compound, method, cell volume per atom [A^3/atom], experiment
potassium zinc fluoride fluoroperovskite, SevenNet-l3i5 (machine-learned potential), 14.1, volume = 13.29 Å³/atom (diffraction)